Computed values

PBE+D3 predicts that a B1 MgTe(001) slab (9.0 Å thin film) has a computed lowest direct bandgap of 1.273 eV. In the lab, bulk MgTe (F-43m) shows a band gap of 3.6 eV.
HSE06@PBE gives the (111) surface of PbF2 [Fm-3m] (3.5 Å film) a computed band gap of 5.0 eV. Experimentally, bulk PbF2 (cubic, Fm-3m) has a band gap of 5.0 eV.
AM05 gives Co₃Ru [Pm3̄m, cubic] a DOS near EF (about ±0.4 eV) of 1.722 states/eV per atom, a spin polarization around the Fermi energy of 1.93 % and a maximum atom-resolved spin moment of 0.881 Bohr magnetons.
PET-OMat-S (machine-learned potential) gives CrFeB₈ [P2/m, monoclinic] a bulk modulus B of 257 GPa.